- tetragonal Cs$_{2}$PbSnF$_{6}$ (P4/mmm): PBEsol mean electron effective mass 0.37 electron masses
- La3AlB (Pm-3m): PET-OMat-S (machine-learned potential) lowest optical phonon at the zone centre (negative if imaginary) -46.17 cm⁻¹
- AlTaO4 (C2/c), at 3 GPa: PBE calculated band gap 3.27 eV
- InGaS2 (P-3m1), -1.5% biaxial strain in the (0001) plane: PET-OMAD-S+D3(BJ) (machine-learned potential) volume 22.0 Å³ per atom
- TaN (P63mc): LDA (VWN) density of states within about 0.2 eV of the Fermi level 0.224 states/eV per atom, mean Fermi velocity 2.817 10⁵ m/s
- ReAl (P4/mmm), on the lattice of MnAl: PBEsol density of states within about 0.2 eV of the Fermi level 0.935 states/eV per atom, mean Fermi velocity 6.306 10⁵ m/s, elastic constant C11 343.5 GPa, elastic constant C12 404.4 GPa, elastic constant C13 374.7 GPa, elastic constant C33 189.3 GPa
- monoclinic In$_{5}$AlN$_{6}$ (Cm), +1.5% uniaxial deformation along [100]: PBEsol energy relative to the unstrained cell 1.604 meV/atom, uniaxial stress, positive in tension 2.474 GPa
- TiN (Fm-3m), on the lattice of ScN: LDA density of states within about 0.2 eV of the Fermi level 0.505 states/eV per atom, mean Fermi velocity 6.123 10⁵ m/s, shear modulus (Hill average) 121.9 GPa, Young's modulus (Hill average) 280.7 GPa, elastic constant C11 256.1 GPa, elastic constant C12 73.15 GPa [experiment: unstrained TiN (Fm-3m): shear modulus = 176.2 GPa, Young's modulus = 345 GPa; unstrained TiN (cubic, Fm-3m): C11 = 625 GPa, C12 = 165 GPa]
- aktashite (Cu$_{6}$Hg$_{3}$As$_{4}$S$_{12}$), +1.5% uniaxial deformation along [0001]: PET-MAD-S 1.6 (machine-learned potential) volume 20.6 Å³ per atom [experiment: unstrained Cu6Hg3As4S12 (R3): volume = 20.31 Å³/atom (diffraction)]
- chalcopyrite ZnSiAs$_{2}$: PET-OMat-S (machine-learned potential) volume 22.2 Å³ per atom
- magnesite (MgCO$_{3}$) (R$\bar{3}$c), +2.4% uniaxial deformation along [11$\bar{2}$0]: PBE+D3 energy relative to the unstrained cell 3.250 meV/atom, uniaxial stress, positive in tension 4.421 GPa
- rocksalt ZnO (Fm$\bar{3}$m), +2% biaxial strain parallel to (111): PBE lattice constant a 4.373 Å, density 6.467 g/cm³, mean distance to the nearest neighbour 2.187 Å, shortest distance from O to its first shell of neighbours 2.187 Å, longest distance from O to its first shell of neighbours 2.187 Å, strain normal to the (111) plane -1.608 % [experiment: ZnO (rock salt, Fm-3m): a = 4.27 Å (298 K, high-pressure phase, extrapolated to zero pressure, high-pressure X-ray diffraction); unstrained ZnO (rock salt, Fm-3m): density = 6.91 g/cm³]